First-principles data

At the mBJ level, NaLiTiTeO6 (R3, rhombohedral) shows an onset energy of strong light absorption (abs. coeff. 10/μm) of 4.851 eV, a 589 nm reflectivity of 8.546 %, a refractive index at a wavelength of 589 nm of 1.826, a k (589 nm) of 0.000, a refractive index at a wavelength of 193 nm of 2.195 and a k (193 nm) of 0.716.
At the PBEsol level, Cd2Be2SeTe3 (P3m1, trigonal) shows a ΘD (elastic) of 213.3 K.
At the LDA level, cobalt platinum nickel silicide (CoPtNiSi6) (P3m1, trigonal) shows a density of states within about 0.2 eV of the Fermi energy of 0.193 states/eV per atom.
According to HSE03, platinum nickel sulfide (PtNi3S6) (R-3, rhombohedral) (ordering with R-3 symmetry, 12% of pairs unlike) has a calculated VBM–CBM gap of 0.00 eV.
According to PBEsol, In4SnC2Te (P-6m2, hexagonal) has a formation energy of 0.62 eV atom⁻¹.
At the PBEsol level, the U-Hf compound U2Hf (P6/mmm, hexagonal) shows a density of states within about 0.2 eV of the Fermi energy of 1.760 states/eV per atom and a mean Fermi velocity ⟨vF⟩ of 2.097 10⁵ m/s.
According to GFN1-xTB (tight binding), In3BP4 (Imm2, orthorhombic) has a volume of 23.8 Å3/atom.
At the HSE06 level, K3SbO4 (P-43n, cubic) shows a calculated VBM–CBM gap of 4.40 eV.
According to MS-PBEl, molybdenum zirconium nitride (MoZrN2) (P-6m2, hexagonal) has a density of states within about 0.2 eV of the Fermi energy of 0.441 states/eV per atom.
According to r2SCANh, silver aluminum sulfide (AgAlS2) (Ama2, orthorhombic) has a calculated VBM–CBM gap of 1.29 eV. When AgAlS2 (chalcopyrite, I-42d) is measured, the band gap is 3.13 eV.
At the PBEsol level, lead aluminum tantalum oxide (Pb2AlTaO6) (P4/mmm, tetragonal) shows a lowest q = 0 optical phonon frequency ν_opt (minus sign if imaginary) of 21.63 cm-1, an onset energy of strong light absorption (abs. coeff. 10/μm) of 3.279 eV, a 589 nm reflectivity of 23.23 %, a refractive index at a wavelength of 589 nm of 2.861, a k (589 nm) of 0.019 and a refractive index at a wavelength of 193 nm of 1.910.
According to r2SCAN, LaPt2GeSb (P4/nmm, tetragonal) has a formation energy of -1.05 eV atom⁻¹.
According to HSE06, beryllium sulfide (BeS) (P4_2/mnm, tetragonal) has a calculated VBM–CBM gap of 4.27 eV. Experiment gives BeS (F-43m) a band gap of 5.5 eV.
According to MACE-MPA-0 (machine-learned potential), the Ca-Au-Ga compound CaAuGa6 (P4/mmm, tetragonal) ((001) biaxial strain, ε = -3%) has an E(ε) − E(0) of 5.132 meV atom⁻¹ and an average in-plane stress (σxx + σyy)/2 (tensile > 0) of -1.277 GPa.
According to r2SCAN-L, FeCoPtPd (Pmmm) (remark: doubtful: it includes the strain energy of another functional's geometry) has a formation energy of -0.09 eV atom⁻¹.
According to HSE06, epsilon-Ti2N ((100) biaxial strain, ε = +1.2%) has a volume of 12.2 Å3/atom. Experimentally, unstrained Ti2N (P42/mnm) has a volume of 12.37 Å³/atom (diffraction).
According to MACE-MPA-0 (machine-learned potential), Sc2Cr2CSi2 (C2/m, monoclinic) (pressurized to 12 GPa) has a volume of 13.3 Å3/atom.
According to PBEsol+DMFT, barium praseodymium ruthenium oxide (Ba2PrRuO6) (P4/mmm, tetragonal) (uniaxially strained by +4.5% along [100], zero transverse strain) has a largest long-lived d-shell local moment in the paramagnetic state of 2.254 Bohr magnetons and an instantaneous d-shell moment (maximum over sites) of 2.589 Bohr magnetons.
According to PBEsol, Ti2AlN (P63/mmc) (-1.6% uniaxial strain along [0001]) has a density of states within about 0.2 eV of the Fermi energy of 0.455 states/eV per atom, an E(ε) − E(0) of 2.589 meV atom⁻¹ and a uniaxial tensile stress (negative in compression) of -4.184 GPa.
According to PET-MAD-S 1.6 (machine-learned potential), SrGeZnSb2 (Cmc2_1, orthorhombic) has a bulk modulus K of 42 GPa.
According to BLYP, TaNiCo4 (F-43m) (on the lattice of TaIrCo4) has a density of states within about 0.2 eV of the Fermi energy of 1.757 states/eV per atom, a spin polarisation near the Fermi level of -67.14 % and a largest atomic spin magnetic moment of 1.016 Bohr magnetons.
At the HSEsol level, the Fe-In-Sn-Pb compound Fe6In2SnPb3 (Imm2, orthorhombic) (pressurized to 9 GPa) (remark: not the ground state) shows a calculated VBM–CBM gap of 0.00 eV.
At the AM05 level, B2 CoFe shows a density of states within about 0.2 eV of the Fermi energy of 0.824 states/eV per atom, a mean Fermi velocity ⟨vF⟩ of 3.572 10⁵ m/s, a spin polarisation near the Fermi level of -61.92 % and a largest atomic spin magnetic moment of 2.726 Bohr magnetons. Measurements on CoFe (Pm-3m) find an ordered moment of 2.9 μB (for Fe).
According to HSE06, Au4Ga3P3 (P3m1) has a formation energy of 0.14 eV atom⁻¹.